First-principles data

- orthorhombic Sr2PdO3 (Immm), [001] axis strained uniaxially by -1%: GLLB-SC theoretical lowest direct band-gap energy E_dir 1.320 eV
- monoclinic ScTaO4 (C2/c): r2SCAN shortest distance between tantalum and a neighbouring atom 1.876 Å
- orthorhombic SiSe2 (Ibam), +3% biaxial strain in the (100) plane, other dimensions held: r2SCAN+D3(BJ) directionally averaged hole effective mass (harmonic mean) 1.375 mₑ, strain energy Es 9.130 meV atom⁻¹, average of the two in-plane principal stresses (tension taken as positive) 1.706 GPa
- Cu2ZnSnS3Se (P1), P1 order with 42% unlike pairs: SevenNet-l3i5+D3(BJ) (machine-learned potential) cell volume per atom 20.3 Å³/atom
- Y3In2Al2GaN8 (Cm), +2.4% uniaxial strain along [100]: PBEsol directionally averaged hole effective mass (harmonic mean) 1.138 mₑ, strain energy Es 5.712 meV atom⁻¹, σ (uniaxial, tension positive) 6.126 GPa
- trigonal InAuSb2 (P3m1): PW91 DOS within ~0.2 eV of EF 0.522 states/eV per atom, ⟨vF⟩ 6.507 10⁵ m/s
- trigonal SnSi5 (P3m1), sheared by +2.4% between the [0001] and [11-20] axes: PBEsol lowest optical phonon frequency at Γ (imaginary shown as negative) 64.52 1/cm
- tetragonal Cd2SbI (P4/mmm): PBE calculated density 6.531 g/cc, mean nearest-neighbour distance 3.092 Å, a 4.413 Å, cell length c 6.183 Å, average nearest-neighbor distance at the 6-coordinate Cd site 3.111 Å
- trigonal GeTiO4 (P312), under biaxial strain of +0.5% in the (0001) plane: HSEsol theoretical electronic band gap 5.65 eV
- tetragonal Mg2TiO4, -4.5% biaxial strain parallel to (001), zero out-of-plane strain: LDA directionally averaged hole effective mass (harmonic mean) 1.747 mₑ, strain energy Es 53.35 meV atom⁻¹, average of the two in-plane principal stresses (tension taken as positive) -19.79 GPa
- B2 NiAl (Pm-3m), under biaxial strain of +1.6% in the (111) plane: PET-OMat-S (machine-learned potential) cell volume per atom 12.3 Å³/atom; vs experimental value: unstrained NiAl (Pm-3m): volume 11.96 Å³/atom (diffraction)
- SnSiO4 (C2/m), -2% biaxial strain in the (100) plane: LDA conduction-band effective mass 0.54 mₑ